{"compound": "monoclinic BiLuSr2O6", "space_group": "P21/c, #14", "system": "(1 1 -1) face", "method": "r2SCAN+rVV10", "surface energy [J/m2]": 1.4}
{"compound": "monoclinic WPb2O5", "space_group": "C2/m, #12", "method": "Boltzmann equation in r2SCAN", "mean width of the phonons, as a share of their frequency, at 300 K by the Boltzmann equation in r2SCAN [%]": 20.49}
{"compound": "triclinic WSrN3", "space_group": "P1, #1", "system": "(0 0 1) face", "method": "r2SCAN+rVV10", "remark": "may be polar", "surface energy [J/m2]": 1.4}
{"compound": "triclinic VPtO3", "space_group": "P-1, #2", "system": "temperature: 300, mass of: Pt, mass: 58.7", "method": "Boltzmann equation in r2SCAN+U, with Pt's mass set to 58.7", "mean width of the phonons, as a share of their frequency, at 300 K by the Boltzmann equation in r2SCAN+U, with one element's mass changed [%]": 2.47, "share of the lattice thermal conductivity that is tunnelling between modes at 300 K by the Boltzmann equation in r2SCAN+U, with one element's mass changed [%]": 4.96, "share of the heat-carrying phonons' scattering that is by four-phonon collisions at 300 K by the Boltzmann equation in r2SCAN+U, with one element's mass changed [%]": 7.8, "free path beyond which half of the heat is carried at 300 K by the Boltzmann equation in r2SCAN+U, with one element's mass changed [nm]": 43.0}
{"compound": "HgSbP", "space_group": "P3m1", "method": "Eliashberg theory (on r2SCAN's linear response, with PBEsol's spin-orbit correction)", "coherence length without defects in r2SCAN, with any correction for spin-orbit coupling [nm]": 163, "product of λ and the phonons' mean square energy in r2SCAN, with any correction for spin-orbit coupling [meV²]": 157, "logarithmic mean energy of the phonons that couple in r2SCAN, with any correction for spin-orbit coupling [meV]": 6.7}
{"compound": "monoclinic SnLa2Te", "space_group": "C2/c, #15", "method": "HSE06 hybrid DFT", "computed band gap [eV]": 0.0}
{"compound": "orthorhombic ReVO4", "space_group": "Cmmm, #65", "system": "double counting: following, bands: r2scan, kelvin: 600, wavelength: 633", "method": "r2SCAN+DMFT at 600 K with no U on the anions", "paramagnet's gap in DMFT's optics [eV]": 0.0, "reflectance at 633 nm by DMFT [%]": 55, "absorption coefficient at 633 nm by DMFT [per μm]": 40.7, "weight of the conductivity under 0.5 eV by DMFT, as a share of the bands' [%]": 72, "solar absorptance of a metal's flat surface by DMFT [%]": 46, "daylight transmittance of a 10 nm film by DMFT [%]": 77.9}
{"compound": "β-NaFeO2-type zinc germanium dinitride", "method": "AMSET without the carriers' screening of phonons (r2SCAN's bands fitted to HSE06's, with spin-orbit coupling)", "mobility of electrons at 300 K by AMSET [cm²/(V s)]": 839, "peak power factor with electrons at 300 K by AMSET [μW/(cm K²)]": 4.2, "Seebeck coefficient with 10¹⁹ electrons per cm³ at 300 K by AMSET [μV/K]": -101, "peak figure of merit with electrons at 300 K for an assumed lattice": 0.12, "mobility of electrons at 300 K by AMSET along the second-best axis [cm²/(V s)]": 827, "rate at which polar phonons scatter electrons in the pure crystal at 300 K [per ps]": 7.8, "experimental value": "ZnGeN2 (alloy, P63mc): electron mobility = 17 cm²/(V s) (film, 295 K, Hall mobility, Hall effect)"}
{"compound": "SmPd2Ga3", "space_group": "P6/mmm", "method": "r2SCAN with the coupling to phonons", "Sommerfeld coefficient γ in r2SCAN, with any correction for spin-orbit coupling [mJ/(mol K²)]": 7.40}
{"compound": "tetragonal AlInSb2", "space_group": "P-4m2, #115", "system": "(1 1 3) face", "method": "r2SCAN+rVV10", "surface energy [J/m2]": 0.7}
{"compound": "monoclinic CuHf3Si3", "space_group": "C2/m, #12", "system": "(2 0 -1) face", "method": "r2SCAN meta-GGA", "surface energy [J/m2]": 1.9}
{"compound": "scheelite strontium tungsten oxide", "space_group": "I41/a, #88", "method": "r2SCAN meta-GGA", "density [g/cm³]": 6.33, "energy above competing phases [meV/atom]": -118, "cohesive energy [eV/atom]": 6.39, "experimental value": "density = 6.372 g/cm³ (tetragonal, X-ray)"}